First-principles data

Compound	Space group	System	observed	Method	Remark	Result
LiCo4PBi2	No. 123	-	-	PET-OMat-S (machine-learned potential)	-	lowest optical-branch frequency at the BZ center (negative for an imaginary mode) -85.15 cm-1
ordered NiSe0.5Te0.5	-	free-standing 2D crystal	-	DFT (PBEsol)	doubtful	workfunction 5.03 eV
Sn2LaKO6	No. 123	+3% strain along the [001] axis, no transverse cell relaxation	-	HSE06@PBE	-	computed band-gap energy 2.76 eV
InY3N4	No. 166	P = 20 GPa	-	DFT (PBEsol)	-	unit cell dimension a 3.319 Å; lattice parameter c 31.66 Å; ρ 7.217 g/cm^3; average nearest-neighbour interatomic distance 2.319 Å; average Y-site bond length (6 nearest neighbors) 2.337 Å
Co3FeS8	No. 148	-	-	DFT-LDA	-	total magnetic moment per atom 0.23 μ_B/atom
cassiterite (SnO2)	-	biaxial ε_∥ = +1%, (001) plane	unstrained SnO2 (rutile, P42/mnm): highest zone-centre phonon 782 cm⁻¹ (single crystal, B2g)	rigid-ion Morse (force field)	without LO-TO splitting	highest optical phonon frequency at Γ 834 cm-1
InCuOTe	Pmm2	at 2 GPa	-	WC	-	N(E) within ~0.2 eV of E_F 0.303 states/eV per atom; mean Fermi velocity ⟨v_F⟩ 4.143 10⁵ m/s
TiN	No. 194	+1% [11-20] uniaxial strain	unstrained TiN (cubic (fcc), Fm-3m): density 5.4 g/cm³	DFT (PBEsol)	-	lattice parameter c 10.48 Å; ρ 5.319 g/cm^3; average nearest-neighbour interatomic distance 2.118 Å; shortest N nearest-neighbour distance 2.106 Å; first-shell N bond distance (max.) 2.161 Å; mean ε_trans -0.185 %
TiGeO4	No. 65	biaxial ε_∥ = +2%, (100) plane	-	PW91	-	computed band-gap energy 1.08 eV
ordered Ga0.5Al0.5BN2	No. 8	biaxial ε_∥ = +1.2%, (001) plane	-	DFT (PBEsol)	-	directional harmonic mean hole mass ⟨1/m_h*⟩⁻¹ 0.672 m_0; strain energy 3.649 meV/atom; average in-plane stress (σ_xx + σ_yy)/2 (tensile > 0) 5.995 GPa
VTiI6	No. 162	-	-	LDA (VWN)	-	N(E) within ~0.2 eV of E_F 0.761 states/eV per atom; spin polarization P close to the Fermi level 67.14 %; largest local magnetic moment (spin contribution) 2.055 μ_B
ordered Hf0.75Zr0.25Se2	No. 12	-	-	DFT (PBE)	doubtful	conduction-band effective mass 0.43 m_0
CdMnSe2	Pm	+1% biaxial strain in the (100) plane	-	DFT (PBEsol)	-	largest local magnetic moment (spin contribution) 4.049 μ_B; strain energy 1.224 meV/atom; average in-plane stress (σ_xx + σ_yy)/2 (tensile > 0) 0.822 GPa
cubic SrF2	-	P = 6 GPa	SrF2 (Fm-3m) at ambient pressure: static permittivity 6.5 (300 K, at 500 Hz-100 GHz)	DFT (PBE)	-	static relative permittivity 6.4
TiMo	Cmmm	-	-	optB88-vdW	-	N(E) within ~0.2 eV of E_F 1.186 states/eV per atom; mean Fermi velocity ⟨v_F⟩ 4.468 10⁵ m/s
Ru3Co2Si10	No. 139	-	-	DFT (PBEsol)	-	ρ 5.619 g/cm^3; average nearest-neighbour interatomic distance 2.356 Å; unit cell dimension a 3.724 Å; lattice parameter c 29.92 Å; average Ru-site bond length (8 nearest neighbors) 2.456 Å
Zn2SnGeO6	R3	+1% uniaxial strain along [0001]	-	mBJ	-	computed minimum direct band gap 3.897 eV
WS3	Pm-3m	+2.4% biaxial strain in the (111) plane, other dimensions held	-	GFN1-xTB (tight binding)	-	computed band-gap energy 0.00 eV
hexagonal CdS	-	-	-	DFT-LDA	doubtful: the cell may not be fully relaxed	lowest optical-branch frequency at the BZ center (negative for an imaginary mode) 41.94 cm-1
AuNi2	I4/mmm	spins alternating (100) planes	-	DFT (PBEsol)	-	ρ 13.86 g/cm^3; average nearest-neighbour interatomic distance 2.470 Å
cubic double perovskite AgRb2SbBr6	-	-	-	r2SCAN meta-GGA	-	computed band-gap energy 1.07 eV
Os2Hf	No. 194	+0.75% [11-20] uniaxial strain	unstrained Os2Hf (C14, P63/mmc): a = 5.184, c = 8.468 Å	r2SCAN meta-GGA	-	unit cell dimension a 5.177 Å; lattice parameter c 8.517 Å; ρ 18.69 g/cm^3; average nearest-neighbour interatomic distance 2.691 Å; shortest Hf nearest-neighbour distance 3.020 Å; first-shell Hf bond distance (max.) 3.211 Å
FeMnIn2O6	No. 187	applied [0001]–[1-100] shear of +1.12%	-	DFT (PBE)	-	computed band-gap energy 0.00 eV
ordered Hf0.5Ti0.5Si	No. 11	-1% [010] uniaxial strain	-	DFT (PBE)	-	N(E) within ~0.2 eV of E_F 0.286 states/eV per atom; strain energy 1.039 meV/atom; longitudinal stress in uniaxial tension (+) or compression (−) -1.887 GPa
GaAlN2	P3m1	-1.5% biaxial strain in the (11-20) plane	-	DFT (PBE)	-	static relative permittivity 9.4
ordered InSe0.75S0.25	No. 156	P3m1 ordered phase, 0% dissimilar pairs	-	DFT-LDA	-	V/N 27.4 Å³ per atom
tetragonal TiSrO3	-	-	TiSrO3 (Pm-3m): formation enthalpy -1671 kJ/mol (298 K, Kubaschewski's thermochemical tables)	SevenNet-0+D3(BJ) (machine-learned potential)	-	formation enthalpy -3.28 eV per atom
ScInN2	P3m1	-	-	PET-MAD-S 1.6 (machine-learned potential)	without LO-TO splitting	highest optical phonon frequency at Γ 557 cm-1
NiCoGeSi	No. 4	biaxial ε_∥ = -3%, (010) plane	-	DFT (PBEsol)	-	N(E) within ~0.2 eV of E_F 0.459 states/eV per atom; strain energy 20.34 meV/atom; average in-plane stress (σ_xx + σ_yy)/2 (tensile > 0) -9.265 GPa
ordered Ge1.5Si1.5N4	No. 9	biaxial ε_∥ = -0.5%, (100) plane	-	PET-OMAD-S (machine-learned potential)	-	V/N 11.4 Å³ per atom
Ga3PAsSb	No. 8	-	-	DFT (PBE)	doubtful: the gap is so narrow that the bands may be crossed or inverted	computed band-gap energy 0.11 eV
PbSb2Nb2O9	No. 139	-	-	MACE-MPA-0+D3(BJ) (machine-learned potential)	-	lowest optical-branch frequency at the BZ center (negative for an imaginary mode) -126.1 cm-1